Computed values

1. trigonal CsC in P31m, V(Cs)⁰ (site 2 of 2), simulation box of 36 atoms: GGA-PBEsol total spin moment m_s of the cell 0.998 μB, max. atomic spin moment m_s 0.053 μB
2. rhombohedral AuYO2 in R-3m, (10-10)-oriented surface, 10.2 Å thin film: r²SCAN+D3(BJ) electron work function 4.63 eV
3. PdNiP in P4/nmm: HSE (remark: doubtful: it includes the strain energy of another functional's geometry) enthalpy of formation -0.54 eV atom⁻¹
4. orthorhombic IrLu5LaTe2 in Amm2: r²SCAN polycrystalline shear wave velocity 1.769 km/s, Debye characteristic temperature from elastic data 197.5 K
5. rhombohedral Cu2AgSr in R3m, (11-20)-oriented surface, 8.6 Å thin film: r²SCAN electron work function 3.46 eV
6. delafossite GaCuO2, Pd(Cu), with 7.69% palladium: PBE0 theoretical HOMO-LUMO energy gap ΔE_HL 2.042 eV, total spin moment m_s of the cell 1 μB, max. atomic spin moment m_s 0.455 μB
7. tetragonal Cu2SiSe4 in I-42m, (101)-oriented surface, 18.9 Å thin film: GGA-PBEsol density of states N(E) averaged over approximately E_F ± 0.2 eV 0.681 states/eV per atom
8. Lu2Si2O7 in C2/m: HSE theoretical largest spacing between adjacent energy levels near the Fermi level 6.507 eV, theoretical HOMO-LUMO energy gap ΔE_HL 6.507 eV [measured: optical gap 7.15 eV (10 K, exciton peak in synchrotron VUV luminescence excitation)]
9. monoclinic In2ZnCu2SeS4 in Cm: MACE-MPA-0 (machine-learned potential) enthalpy of formation -0.53 eV atom⁻¹
10. Zr2Ni2GaSb in I-42d: PBEsol+DMFT largest screened d-shell local moment in the paramagnetic phase 0.028 μB, largest instantaneous d-shell magnetic moment 1.007 μB
11. K3AgH4 in Imm2: r²SCAN m_e* 0.70 m_0
12. orthorhombic AlZnLa in Imm2, (100)-oriented surface, 6.9 Å thin film: HSEsol+SOC density of states N(E) averaged over approximately E_F ± 0.2 eV 0.671 states/eV per atom
13. La3Rh2PtSn3 in P31m, neutral Sn-on-Rh antisite, 27-atom cell: r²SCAN density of states N(E) averaged over approximately E_F ± 0.4 eV 0.349 states/eV per atom
14. orthorhombic MoZrGe in Pnma, (001)-oriented surface, 12.4 Å thin film: vdW-DF2 (remark: doubtful: it includes the strain energy of another functional's geometry) surface energy σ 1.70 J/m²
15. Mg3SSe2 in Immm, (010) surface, 10.7 Å film: HISS conduction band minimum below the vacuum level 2.59 eV
16. tetragonal Nb2TaSi2 in P4/mbm: r²SCAN elastic stiffness constant C33 317.9 GPa, elastic stiffness constant C44 141.7 GPa, energy relative to the composition-weighted average of Nb3Si2 and Ta3Si2 in their P4/mbm forms -23.08 meV per atom, ν_H 0.254, v_L (polycrystal) 6.493 km/s, polycrystalline shear wave velocity 3.727 km/s